PdAg<sub>2</sub>H<sub>4</sub> in No. 139 by SevenNet-0 (machine-learned potential) (remark: doubtful: it relaxed to a cell whose proportions differ from the given one's by over 8%) -> G<sub>VRH</sub> 16.29 GPa, Hill Young's modulus E<sub>H</sub> 45.63 GPa, elastic stiffness coefficient c<sub>11</sub> 114.6 GPa, elastic stiffness coefficient c<sub>12</sub> 55.71 GPa, elastic stiffness coefficient c<sub>13</sub> 60.36 GPa, elastic stiffness coefficient c<sub>33</sub> 105.6 GPa
PtK<sub>2</sub>C<sub>2</sub>(11-20) surface in No. 164, 10.2 Å film by PBEsol -> specific surface energy 0.40 J/m²
Sb2SSeTe in R3m, No. 160, 2D sheet, 3 layers by PBE+D3 (remark: doubtful) -> conduction band minimum below the vacuum level 4.51 eV
InGaSTe, sheet by PBEsol -> length of lattice vector a 3.956 Å, nearest-neighbor distance averaged over all atoms 2.582 Å, vertical distance between the top and bottom atoms 5.041 Å, mean nearest-neighbour (NN) distance of tellurium for a coordination number of 3 2.637 Å
In<sub>3</sub>P<sub>2</sub>As(100) surface in No. 119, 8.5 Å film by PBE -> ionisation energy 5.08 eV
InSc<sub>2</sub>N<sub>3</sub>(10-10) surface in No. 164, 11.3 Å film by PBE -> ionisation energy 3.72 eV
PbSi3C3Sn, neutral Sn-on-Pb antisite in a sheet, 32-atom cell by r2SCAN (remark: doubtful) -> DOS near E<sub>F</sub> (about ±0.4 eV) 0.196 states/eV per atom
cubic Sr2NiWO6 in Fm-3m by r2SCAN -> V/N 12.3 Å3/atom [measured: Sr2NiWO6 (I4/m): volume 12.22 Å³/atom (diffraction)]
hafnium pentatelluride, Te-site S (S<sub>Te</sub>) (next to 2 Hf and 1 Te) in a sheet, 3.33% S by PBE -> vertical distance between the top and bottom atoms 5.344 Å, average bond length at the dopant site (3 nearest neighbors) 2.569 Å, relative change in area per atom -0.400 %
Ca6As2Cl3Br3 in P-4m2, Te substituting for Cl (site 2 of 2), 1 in 6 by PBEsol -> length of lattice vector a 5.818 Å, length of lattice vector c 11.56 Å, average bond length at the dopant site (4 nearest neighbors) 3.008 Å, relative change in volume per atom 1.400 %
ordered Si<sub>0.5</sub>Ge<sub>0.5</sub>(001) surface in No. 51, 16.6 Å film, hydrogen-capped by HSEsol -> calculated bandgap energy 1.42 eV [measured: Si0.5Ge0.5 (alloy, amorphous): optical gap 1.45 eV (film, hydrogenated a-Si,Ge:H, about 50 at.% Ge, glow discharge, Tauc plot)]
NiPt in C2/m, (100) surface, 17.4 Å film by MEAM (force field) -> specific surface energy 1.70 J/m²
Gd<sub>3</sub>LaO<sub>6</sub> in No. 6, O-site P (P<sub>O</sub>) (site 1 of 6), 1 in 18 by r2SCAN (remark: doubtful: it includes the strain energy of another functional's geometry) -> ΔE<sub>sub</sub> 5.93 eV
Al<sub>2</sub>YN<sub>3</sub>(10-10) surface in No. 164, 8.1 Å film by PBE -> nearest-neighbor distance averaged over all atoms 1.942 Å, slab thickness between the outermost nuclei 6.766 Å, shortest interatomic contact 1.835 Å
SiAl<sub>2</sub>(10-10) surface in No. 164, 12.3 Å film by PW91 -> vacuum work function 4.24 eV
ordered Mg<sub>0.6</sub>Zn<sub>0.4</sub>O(001) surface in No. 71, 15.1 Å film by r2SCAN -> specific surface energy 1.85 J/m²
gallium selenide in No. 187, Ga-site Fe (Fe<sub>Ga</sub>) (site 2 of 2), 1 in 16 by PBE+D2 (remark: doubtful: the moment doesn't fit the electron count, so bands are partly filled on this k-mesh) -> net μ<sub>spin</sub> per cell 3.569 μ_B, maximum spin magnetic moment on a single atom 3.054 μ_B
NiPtTi<sub>2</sub>Si<sub>2</sub>(100) surface in No. 31, 5.6 Å film by PET-OMat-S (machine-learned potential) -> specific surface energy 2.22 J/m²
ordered Mg<sub>0.5</sub>Zn<sub>0.5</sub>O in No. 115, neutral Zn vacancy (V<sub>Zn</sub>), 32-atom cell by revPBE -> net μ<sub>spin</sub> per cell 2 μ_B, maximum spin magnetic moment on a single atom 0.351 μ_B
AgSO3F in C2/m, sheet, 1 layer by PBE+D3(BJ) -> nearest-neighbor distance averaged over all atoms 1.613 Å, vertical distance between the top and bottom atoms 6.730 Å, length of lattice vector a 6.710 Å, unit cell dimension b 9.459 Å
TiVC2 in R-3m, (11-20) surface, 9.0 Å film by PBE -> nearest-neighbor distance averaged over all atoms 2.021 Å, slab thickness between the outermost nuclei 7.505 Å, shortest interatomic contact 1.918 Å
ZnBaAsF in No. 129, neutral Zn vacancy (V<sub>Zn</sub>), 32-atom cell, from the pure elements by SevenNet-l3i5 (machine-learned potential) -> formation energy 1.16 eV
In3GaP2As2 in Cm, (010) surface, 4.2 Å film by MS2 -> ionisation energy 5.42 eV
rock-salt zinc oxide(110) surface in No. 225, 13.8 Å film by LDA (remark: doubtful: it includes the strain energy of another functional's geometry) -> specific surface energy 1.84 J/m²
antifluorite magnesium stannide(110) surface, 7.1 Å film by PBEsol -> specific surface energy 0.72 J/m²
Ga<sub>12</sub>Te<sub>9</sub>SeS<sub>2</sub> in No. 157 by PET-MAD-S 1.6+D3(BJ) (machine-learned potential) -> G<sub>VRH</sub> 17.67 GPa, Hill Young's modulus E<sub>H</sub> 43.75 GPa, highest Γ-point phonon frequency of the simulation cell 299.5 cm^-1, E<sub>mix</sub> (ref. Ga<sub>4</sub>Te<sub>3</sub>Se and Ga<sub>4</sub>Te<sub>3</sub>S, both P3m1) -0.659 meV atom⁻¹, Poisson's ratio (Voigt–Reuss–Hill average) 0.238
ordered Zr<sub>0.4</sub>Ti<sub>0.6</sub>N in No. 12 by PET-MAD-S 1.6 (machine-learned potential) -> incompressibility 234 GPa
TiCo(110) surface in No. 221, 8.3 Å film by PBE (remark: doubtful) -> net spin moment 0.12 μB per atom
rock-salt sodium hydride(001) surface, 7.2 Å film by HSE06@PBE -> ionisation energy 4.87 eV
HgCdSSe in No. 156 by LDA (remark: without LO-TO splitting) -> maximum zone-center phonon frequency (no LO-TO splitting) 261 cm^-1
AlScCTe(11-20) surface in No. 160, 15.2 Å film by HSE03 -> calculated smallest direct gap 0.959 eV
SnPt2S6 in P-31m, sheet, 1 layer by r²SCAN+D3(BJ) -> energy of cleavage 0.31 J/m²